CrFePdPt (Pmm2)
functional: GGA-PBEsol
cell volume per atom: 13.4 Å^3/atom

Al2Ge2La (P-3m1)
functional: GGA-PBEsol
cell volume per atom: 22.0 Å^3/atom
experimental value: volume 22.43 Å³/atom (diffraction)